First-principles data

Task: estimate the DFT-PBEsol result for MgRuNi2C [P4/mmm].
Answer: formation energy -0.1 eV/atom

Task: estimate the DFT-PBEsol result for Cu$_4$IrTa [F-43m] (remark: without LO-TO splitting).
Answer: highest phonon wavenumber at q = 0 (without LO–TO splitting) 404 cm-1

Q: What does hybrid DFT (HSE06) give for F$_3$GaV [Pm-3m] (+2% biaxial strain parallel to (001))?
A: The magnetic moment is 0.0 μB per atom.

Q: What does TM give for Cs3RuO4 [I4/mmm]?
A: The calculated E$_{gap}$ is 0.0 eV.

Task: estimate the DFT (r2SCAN) result for HgPbTe$_2$ [C2/m] (-2.4% biaxial strain in (010), no Poisson relaxation).
Answer: D(E) averaged from about 0.4 eV below to about 0.4 eV above E$_F$ 0.281 states/eV per atom, energy relative to the unstrained structure 13.02 meV atom⁻¹ and half-trace of the in-plane stress tensor (compression negative) -2.871 GPa

Q: What does PET-MAD-S 1.6 (machine-learned potential) give for CFSr [C2/m] (-4.5% biaxial strain parallel to (001))?
A: The energy relative to the unstrained structure is 24.32 meV atom⁻¹ and the half-trace of the in-plane stress tensor (compression negative) is -5.137 GPa.

Task: estimate the PET-OMat-S (machine-learned potential) result for Rh$_2$RuTi$_3$ [P4/mmm].
Answer: lowest zone-centre optic mode frequency (negative when imaginary) 91.40 cm-1

Q: What does TASK give for AuClS$_2$ [C222$_1$] (ε_[100] = -1%, uniaxial)?
A: The CBM effective mass is 0.72 m_e.

Q: What does DFT (r2SCAN) give for B$_2$CoO$_6$Sr$_2$ [C2/m] (+3% biaxial strain in (001), no Poisson relaxation)?
A: The magnetic moment is 0.3 μB per atom.

Q: What does vdW-DF-C09 give for As$_3$Ga$_3$InP [Pmm2]?
A: The formation energy is -0.3 eV/atom.

Task: estimate the DFT (LDA) result for GaNTi$_2$ [P6$_3$/mmc] (ε_[0001] = +1.5%, uniaxial).
Answer: calculated E$_{gap}$ 0.0 eV

Q: What does GFN1-xTB (tight binding) give for VW3S4Se4 [Imm2]?
A: The D(E) averaged from about 0.4 eV below to about 0.4 eV above E$_F$ is 0.422 states/eV per atom.

Q: What does PET-OMat-S (machine-learned potential) give for HgSSeZn [P3m1]?
A: The formation energy is -0.4 eV/atom.

In the lab, NbO (Pm-3m) shows a volume of 12.44 Å³/atom (diffraction).
Task: estimate the WC result for niobium monoxide (NbO) [Pm-3m].
Answer: cell volume per atom 12 Å3/atom

Task: estimate the EAM (force field) result for CuNi$_3$Pt$_4$ [P4/mmm].
Answer: lowest zone-centre optic mode frequency (negative when imaginary) 50.04 cm-1

Q: What does r2SCAN+rVV10 give for NbS$_3$Se$_5$Sn$_3$ [P3m1]?
A: The cell volume per atom is 24 Å3/atom.

Q: What does HISS give for C6H6S6 [P21/c] (at 6 GPa)?
A: The CBM effective mass is 1.30 m_e.

Task: estimate the hybrid DFT (HSE06) result for Sc3Cu2Li [P4/mmm].
Answer: second-order elastic constant C$_{33}$ 58.03 GPa, second-order elastic constant C$_{44}$ 37.07 GPa, polycrystalline Poisson's ratio ν (Hill average) 0.243, longitudinal acoustic velocity (polycrystalline average) 4.970 km/s, isotropic aggregate V$_S$ 2.895 km/s and Debye temperature from elastic wave velocities 358.9 K

Task: estimate the rVV10 result for C$_5$H$_8$N$_4$O$_4$ [Cc] (at 6 GPa).
Answer: hole eff. mass (directional harmonic avg.) 2.263 m_e

Q: What does PET-OMAD-S (machine-learned potential) give for LaVSe4 [I41/a]?
A: The cell volume per atom is 26 Å3/atom.

Q: What does DFT-PBEsol give for IrMn$_8$ [I4/mmm] (remark: not the ground state; doubtful; without LO-TO splitting)?
A: The highest phonon wavenumber at q = 0 (without LO–TO splitting) is 304 cm-1.

Task: estimate the DFT-PBEsol result for SnAu2SbBi2 [Cm].
Answer: formation energy -0.1 eV/atom

Q: What does r2SCAN-L give for AuGeSb [F-43m] (ε_[110] = +2%, uniaxial)?
A: The cell volume per atom is 24 Å3/atom.

Q: What does DFT (r2SCAN) give for TaNbRu2Co2 [Imm2]?
A: The D$_{calc}$ is 11.84 g/cc, the mean nearest-neighbour (NN) spacing is 2.558 Å, the unit cell dimension a is 4.807 Å, the lattice parameter b is 5.004 Å, the c is 6.926 Å and the mean distance d$_{avg}$ of the 16 nearest atoms from the Ta site is 2.907 Å.